First-principles data

GGA-PBEsol run on Zn4S3Se(11-20) surface (space group P3m1, trigonal), 5.7 Å slab finished: conduction band minimum below the vacuum level = 3.5 eV
GGA-PBEsol run on TiPdPt2Si3Ge (space group Pm) finished: ρ_calc = 9.483 g cm⁻³, average nearest-neighbor distance ⟨dNN⟩ = 2.454 angstrom, a = 5.580 angstrom, lattice parameter b = 3.557 angstrom, c-axis lattice parameter = 6.188 angstrom, angle between the a and c axes of the conventional cell = 90.55 °
vdW-DF-C09 run on fcc Ir (space group Fm-3m), (001) surface, 3.8 Å film finished: WF = 5.3 eV [measured: work function = 5.67 eV (fcc, single crystal, (001) face)]
PET-OMat-S (machine-learned potential) run on CoPt(11-20) surface (space group R-3m, rhombohedral), 8.0 Å slab finished: surface energy σ = 2.2 J/m2
GGA-PBE run on willemite-II Si3N4 (space group I-43d), neutral N interstitial, 28-atom cell, Si-rich (remark: doubtful: it includes the strain energy of another functional's geometry) finished: E_f = 6.9 eV
PBE+D3(BJ) run on SiS2 (space group P4_2/nmc, tetragonal), ultrathin sheet, 3 ML finished: hole eff. mass (directional harmonic avg.) = 0.619 m_0
PBE+D3(BJ) run on Nb2W2S5Se3 (space group P3m1, trigonal), neutral point defect S_Se (site 2 of 3), pure-element reservoirs, 48-atom supercell finished: E_f = -0.6 eV
r²SCAN+D3(BJ) run on Hf4TaS6Te4 (space group P-3m1), I substituting for Te (site 2 of 2), 1 in 16 finished: near-Fermi-level density of states (DOS, window half-width ≈ 0.4 eV) = 0.340 states/eV per atom
vdW-DF-C09 run on GeBi2SeTe3 (space group R3m, rhombohedral) (remark: doubtful: the k-mesh, or the interpolation on it, may be too coarse) finished: near-Fermi-level density of states (DOS, window half-width ≈ 0.2 eV) = 0.221 states/eV per atom
GGA-PBEsol run on ZrHfO4(0 1 0) surface (space group P2_1/m, monoclinic), 6.9 Å slab finished: average nearest-neighbor distance ⟨dNN⟩ = 1.975 angstrom, geometric slab thickness excluding atomic radii = 6.279 angstrom, shortest interatomic distance = 1.939 angstrom
PBE0@PBE run on vacancy-ordered double perovskite Cs2PtBr6(1 1 0) surface, 7.5 Å slab finished: calculated energy band gap = 3.5 eV [measured: bulk Cs2PtBr6 (Fm-3m): optical gap = 1.88 eV (powder)]
DFT-LDA run on TiSi5C6 (space group P3m1), B substituting for C (site 1 of 6), 16.7% B finished: calculated gap between the highest occupied and lowest unoccupied levels = 0.000 eV
HSE06@PBE run on WMoS3Se (space group P3m1, trigonal), neutral point defect v_S (site 2 of 3), supercell of 24 atoms finished: calculated widest band gap in the vicinity of the Fermi level = 0.643 eV, calculated gap between the highest occupied and lowest unoccupied levels = 0.643 eV
GGA-PBE run on CaNiGeH (space group P4/nmm, tetragonal) finished: near-Fermi-level density of states (DOS, window half-width ≈ 0.4 eV) = 0.371 states/eV per atom
r2SCAN meta-GGA run on MgZnO2 (space group R3m, rhombohedral), neutral point defect v_O (next to 3 Mg and 1 Zn), pure-element reservoirs, 28-atom supercell (remark: doubtful: it includes the strain energy of another functional's geometry) finished: E_f = 5.9 eV
GGA-PBE run on rhombohedral Ba2BiTaO6, neutral point defect v_Ba, pure-element reservoirs, 40-atom supercell (remark: doubtful) finished: E_f = 6.3 eV
GGA-PBEsol run on CoNiSi4 (space group R-3m, rhombohedral), neutral point defect Si_Ni, supercell of 24 atoms finished: average outward displacement of the defect's nearest neighbors = 0.094 angstrom, maximum change in position of a host atom = 0.096 angstrom
revPBE+D3(BJ) run on CuPt-ordered GaAlAs2 finished: calculated Eg^dir = 0.878 eV
revPBE run on ZrN (space group P63/mmc), (10-10) surface, 5.5 Å film finished: near-Fermi-level density of states (DOS, window half-width ≈ 0.2 eV) = 0.222 states/eV per atom
MACE-MPA-0 (machine-learned potential) run on Ti2NbCN2 (space group Imm2, orthorhombic) finished: E_f = -1.3 eV per atom
PBE+D3(BJ) run on SnPtS4 (space group P2/m, monoclinic), ultrathin sheet, 2 ML finished: electron effective mass m* = 0.67 m_0
r²SCAN+D3(BJ) run on Ga4TeSe3 (space group P3m1), Si substituting for Ga (site 1 of 4), 25% Si finished: calculated widest band gap in the vicinity of the Fermi level = 0.222 eV, calculated gap between the highest occupied and lowest unoccupied levels = 0.000 eV
r2SCAN meta-GGA run on LiBaGaP2(1 0 0) surface (space group I-4m2, tetragonal), 7.9 Å slab (remark: doubtful: it includes the strain energy of another functional's geometry) finished: surface energy σ = 0.8 J/m2
GGA-PBEsol run on GeTiO4 (space group F-43m, cubic), neutral point defect v_Ge, supercell of 24 atoms (remark: doubtful) finished: largest atomic spin magnetic moment = 0.713 μB
HSEsol run on Na3Cl2I (space group P-3m1, trigonal), point defect Se_I, +2.4% biaxial strain in the (0001) plane (indexed on the ordered cell), 1 in 4 (remark: doubtful) finished: total magnetic moment per cell = 1 μB
GGA-PBE run on TaNbC2 (space group P-6m2) finished: cell volume per atom = 13 Å³ per atom
PBE0@PBE run on SnSiO4(1 0 0) surface (space group Pmn2_1, orthorhombic), 4.4 Å slab finished: calculated energy band gap = 2.1 eV
MACE-MPA-0 (machine-learned potential) run on L12 AlNi3 finished: E_f = -0.4 eV per atom [measured: formation enthalpy = -160 kJ/mol (give or take 0.017, at room temperature, by solution calorimetry)]
DFT-LDA run on NiAs-type TiAs(11-20) surface (space group P6_3/mmc, hexagonal), 9.0 Å slab finished: near-Fermi-level density of states (DOS, window half-width ≈ 0.4 eV) = 0.807 states/eV per atom
DFT-LDA run on Ba2SrSi6(0 1 0) surface (space group C2/m, monoclinic), 4.0 Å slab (remark: doubtful: it includes the strain energy of another functional's geometry) finished: surface energy σ = 0.9 J/m2
GGA-PBEsol run on Sn2Ge2HfSi3O16 (space group Pmm2) finished: ρ_calc = 6.296 g cm⁻³, average nearest-neighbor distance ⟨dNN⟩ = 1.839 angstrom, a = 6.308 angstrom, lattice parameter b = 6.395 angstrom, c-axis lattice parameter = 5.893 angstrom, mean interatomic distance between silicon and its 6 nearest neighbouring atoms = 1.839 angstrom
revPBE run on Ti (space group Fm-3m), (110) surface, 14.3 Å film (remark: doubtful: it includes the strain energy of another functional's geometry) finished: surface energy σ = 1.8 J/m2 [measured: Ti (P63/mmc): mean surface energy = 1.7 J/m²]